DFT-r2SCAN run on rhombohedral intermetallic Pd3Au2In2Sn(11-20) slab in R3m, no. 160, 8.8-Å-thick slab (remark: doubtful: the cells may differ in a second way, such as a distortion that only some of them made, so their differences needn't come from the stated change) finished: mean density of states in a window of roughly ±0.2 eV centred on EF = 0.400 states/eV per atom
PBEsol+DMFT run on GdPdAl in P-62m, (10-10) surface, 6.2 Å film finished: highest long-lived on-site d-electron moment in the paramagnetic (PM) phase = 0.000 Bohr magnetons, max. instantaneous d moment = 0.732 Bohr magnetons, ratio of the quasiparticle effective mass to the band mass = 1.002
TM run on monoclinic chromium manganese oxide Cr3Mn3O8 in C2/m, no. 12 (remark: not the ground state) finished: largest local spin magnetic moment μ_spin = 4.378 Bohr magnetons
DFT-HSE06 run on CsNaTlBi in R3m, Sn substituting for Bi, 1 in 8 finished: calculated largest eigenvalue gap in the neighborhood of the Fermi level = 0.227 eV, calculated ε(lowest unoccupied) − ε(highest occupied) = 0.000 eV, net μ_spin per cell = 1 Bohr magnetons, largest local spin magnetic moment μ_spin = 0.287 Bohr magnetons
DFT (LDA) run on monoclinic sodium indium phosphide Na3InP2 in P21/c, no. 14, germanium incorporated on the indium sublattice (site 1 of 2), 1 out of 8 (remark: doubtful: it includes the strain energy of another functional's geometry) finished: substitution energy = 0.75 eV
HISS run on VOF2 in Cc (remark: doubtful) finished: calculated largest eigenvalue gap in the neighborhood of the Fermi level = 4.712 eV
DFT-PBEsol run on PdCl2, neutral Cl vacancy in a sheet, 36-atom cell finished: CBM depth below vacuum = 5.45 eV
DFT-HSE06 run on tetragonal barium magnesium bismuth hydride BaMgBiH in P4/nmm, no. 129 finished: atomic volume = 26.6 Å³ per atom
DFT-PBEsol run on antiperovskite Na3TeH, antimony incorporated on the tellurium sublattice, 1 out of 8 finished: net μ_spin per cell = 1 Bohr magnetons, largest local spin magnetic moment μ_spin = 0.488 Bohr magnetons
DFT-r2SCAN run on monoclinic CuAg3P4Se4 in Pm, no. 6 finished: calculated bandgap = 0.00 eV
DFT-r2SCAN run on monoclinic Cd4GeSiO8 in P2/m, no. 10, neutral silicon antisite on the cadmium site (site 1 of 2), 28-atom supercell finished: average displacement of first-nearest-neighbor atoms away from the defect site = -0.222 angstrom, maximum change in position of a host atom = 0.508 angstrom
HISS run on monoclinic iron aluminum silicide Fe8Al2Si in C2/m, no. 12 finished: net spin moment = 1.89 μ_B/atom
DFT-PBEsol run on tetragonal intermetallic SrCa3Mg4 in P4/mmm, no. 123 finished: mean density of states in a window of roughly ±0.4 eV centred on EF = 0.859 states/eV per atom, G_Hill = 14.55 GPa, Young's modulus (Voigt–Reuss–Hill average) = 36.53 GPa, C11 = 52.52 GPa, C12 = 2.29 GPa, C13 = 20.02 GPa
HSE12s run on Cu3GeO4, (010)-oriented slab, about 11 Å thick, orientation given in the ordered crystal's axes, with sulfur in place of the outermost oxygen (remark: doubtful: this k-mesh is coarse for a metal) finished: work function = 5.80 eV
r2SCAN+rVV10 run on monoclinic HfSnS2Se2 in C2/m, no. 12, antimony incorporated on the tin sublattice (next to 4 S and 2 Se), 1 out of 4 (remark: doubtful: the moment doesn't fit the electron count, so bands are partly filled on this k-mesh) finished: calculated ε(lowest unoccupied) − ε(highest occupied) = 0.000 eV
M08-SO run on orthorhombic SrSnO3 in Pnma finished: calculated largest eigenvalue gap in the neighborhood of the Fermi level = 6.638 eV, calculated ε(lowest unoccupied) − ε(highest occupied) = 6.638 eV; vs experiment: optical gap 4.1 eV (roughly, an indirect gap, at an unstated temperature)